Computed values

- cubic perovskite ZrBaO₃, P4/mbm symmetry prior to optimization: BLYP formation energy -3.41 eV per atom [expt.: formation enthalpy -1779 kJ/mol, or -3.688 eV/atom (cubic perovskite, powder, 298.15 K, bomb calorimetry)]
- ZrNbTi2Si4 in Pmmm: r2SCAN+rVV10 (remark: doubtful: it includes the strain energy of another functional's geometry) formation energy -0.49 eV per atom
- WCo₅Si₄ in #123: TM (remark: doubtful: it includes the strain energy of another functional's geometry) formation energy -0.51 eV per atom
- ordered BiSbSe₁.₅Te₁.₅ in #44: OFR2 (remark: doubtful: it includes the strain energy of another functional's geometry) formation energy -0.03 eV per atom